First-principles data

V2GeO4F2 (Pnma), -2% biaxial strain in the (100) plane | DFT (PBEsol) | computed VBM–CBM gap: 0.00 eV
ordered Sn₀.₅Si₀.₅O₂ (Cmmm), +1% uniaxial strain along [100], other dimensions held | MACE-MPA-0 (machine-learned potential) | total energy per atom referenced to zero strain: 1.584 meV per atom | σ (uniaxial, tension positive): 4.906 GPa
WCu (P4/nmm) | DFT (r2SCAN) | mean atomic volume: 14.1 Å³/atom
Ni6AuCu2Sn3 (Immm), -2% biaxial strain in the (100) plane | MACE-MPA-0 (machine-learned potential) | mean atomic volume: 13.6 Å³/atom
CrMo₂P₄Ta (Pmm2) | DFT (PBEsol) | E_f: -0.74 eV per atom
ordered Hg₀.₅Mg₀.₅S (P3m1) | DFT (PBE) (remark: without LO-TO splitting) | ω_max(Γ): 311 cm^-1
ordered Ba₀.₅Sr₀.₅TiO₃ (Pm), +1.6% biaxial strain in the (100) plane | DFT (PBEsol) (remark: doubtful) | orientationally averaged effective hole mass (harmonic average): 1.181 m_e
ordered CdSe₀.₅Te₀.₅ (P3m1) | DFT (r2SCAN) | computed lowest direct bandgap: 0.654 eV
scandium (Fm3̄m) | AM05 | average DOS within approximately ±0.2 eV of the Fermi level: 1.861 states/eV per atom | Hill-averaged shear modulus GH: 24.47 GPa | E_Hill: 63.99 GPa | elastic stiffness coefficient c11: 72.72 GPa | elastic stiffness coefficient c12: 46.69 GPa | elastic stiffness coefficient c44: 37.30 GPa; vs measured: Sc (P63/mmc): Young's modulus = 74.4 GPa (CRC handbook value); Sc (α, hcp, P63/mmc): shear modulus = 29.4 GPa (300 K)
ordered AlP₀.₅As₀.₅ (P3m1), +1.2% shear strain between [0001] and [1-100] | DFT (PBE) (remark: doubtful) | electron effective mass: 0.41 m_e
ordered Ba₀.₅Sr₀.₅HfO₃ (P4/mmm) | PET-OMat-S+D3(BJ) (machine-learned potential) | mean atomic volume: 14.3 Å³/atom
C₃GeSi₃Sn (C2), +4.5% biaxial strain in the (001) plane | DFT (PBEsol) | cell length a: 11.11 Å | unit-cell parameter b: 5.004 Å | c-axis lattice parameter: 9.371 Å | density ρ: 4.410 g/cm^3 | mean nearest-neighbor separation: 2.023 Å | distance from tin to the closest atom in its first coordination shell: 2.217 Å
cubic barium stannate, at 6 GPa | HSE06@PBE | computed lowest direct bandgap: 3.021 eV; vs measured: BaSnO3 (cubic perovskite, Pm-3m) at ambient pressure: smallest direct gap = 3.1 eV (single crystal, optical transmission)
IrRu₅ (R32) | MACE-MPA-0 (machine-learned potential) | lowest zone-center optical phonon frequency (negative if imaginary): 140.2 cm^-1
orthorhombic-I hafnium oxide, +0.8% biaxial strain in the (100) plane | HSE06@PBE | computed VBM–CBM gap: 5.84 eV; vs measured: unstrained HfO2 (monoclinic, P21/c): band gap = 6.0 eV (approximate)
HfSiTa (Ima2) | DFT (r2SCAN) | mean atomic volume: 17.1 Å³/atom
Cl₅La₂Na₂Sb (I4/mmm), at 2 GPa | PBE+D3(BJ) | computed VBM–CBM gap: 0.00 eV
calcium iodide, freestanding sheet | DFT (PBE) | computed lowest direct bandgap: 4.403 eV
LuBiAl2O6 (P4/mmm) | DFT (LDA) (remark: without LO-TO splitting) | ω_max(Γ): 842 cm^-1
ordered AlP₀.₈₇₅As₀.₁₂₅ (Cm), -1% biaxial strain in the (010) plane | DFT (PBEsol) | cell length a: 13.21 Å | unit-cell parameter b: 3.897 Å | c-axis lattice parameter: 13.27 Å | density ρ: 2.502 g/cm^3 | mean nearest-neighbor separation: 2.307 Å | distance from aluminum to the closest atom in its first coordination shell: 2.359 Å
Al₃Ga₂N₆Y (P3m1), -2.4% biaxial strain in the (0001) plane | DFT (PBEsol) | total energy per atom referenced to zero strain: 20.07 meV per atom | direction-averaged in-plane stress σip (positive for tension): -14.52 GPa
CHfNW (P3m1) | DFT (r2SCAN) (remark: doubtful: it includes the strain energy of another functional's geometry) | E_f: -0.72 eV per atom
Sc3Ga3WO12 (R3) | optB86b-vdW | computed lowest direct bandgap: 3.314 eV
Cl₄CoLi₂ (Cmmm) | LDA (VWN)+U | magnetic moment per atom: 0.43 μB per atom; vs measured: saturation moment per atom = 0.34 μB (powder, in a saturating field, 2.5 K, SQUID magnetisation at 70 kOe)